First-principles data

At the DFT (PBEsol) level, SiGe in P-6m2 (-2% uniaxial strain along [11-20]) shows a strain energy of 4.286 meV atom⁻¹ and a uniaxial stress (+ tensile, − compressive) of -3.182 GPa.

According to DFT (PBEsol), cubic In2LiGe in F-43m has a heat of formation of -0.03 eV per atom.

At the GFN1-xTB (tight binding) level, tetragonal SnBi2Te4 in I-4m2 shows an atomic volume of 30.3 A^3/atom.

At the HSE06@PBE level, monoclinic KH2PO3S in Cm (biaxially strained by +2% in the (100) plane) shows a theoretical band gap Eg of 5.90 eV.

At the DFT (PBE) level, cubic Zn2GaSi in Fm-3m (at 8 gigapascals) shows an atomic volume of 15.2 A^3/atom.

According to PET-OMat-S (machine-learned potential), Sc4AlN5 in C2/m (remark: without LO-TO splitting) has a highest optical phonon frequency at Γ of 646 cm^-1.

According to r2SCAN meta-GGA, orthorhombic Sr2La2Cr4O11 in Cmmm has a net magnetization of 0.00 μ_B/atom.

According to GFN1-xTB (tight binding), 15R-carborundum (+1% strain along the [0001] axis, no transverse cell relaxation) has an electron band mass of 0.56 m0. Experiment gives unstrained SiC (15R, R3m) an electron mass of 1 m_e.

At the r2SCAN meta-GGA level, a sheet of Sn2SSe3 shows a lattice parameter a of 6.571 Å, a b lattice parameter of 7.589 Å, a ⟨dNN⟩ of 2.649 Å and a thickness between the outermost atoms of 3.183 Å.

At the GFN1-xTB (tight binding) level, monoclinic AlB5N6 in Cm shows an atomic volume of 6.8 A^3/atom.

According to DFT (PBEsol), tetragonal lead titanium oxide in P4mm (biaxially strained by +2% in the (001) plane) (remark: doubtful) has a unit-cell parameter c of 4.022 Å, a density of 8.008 g/cm³, a longest center-to-vertex distance in the Pb coordination polyhedron of 2.822 Å and an out-of-plane strain ε⊥ for the (001) orientation of -4.008 %. Experimentally, unstrained PbTiO3 (P4mm) has a density of 7.9 g/cm³ (single crystal). Experimentally, unstrained PbTiO3 (P4mm) has a = 3.904, c = 4.157 Å (295 K, experimental ambient value quoted from Joseph et al.).

At the r2SCAN meta-GGA level, monoclinic SnSi3Ge4 in Cm (biaxially strained by +0.8% in the (001) plane) shows a theoretical minimum direct energy gap of 0.319 eV.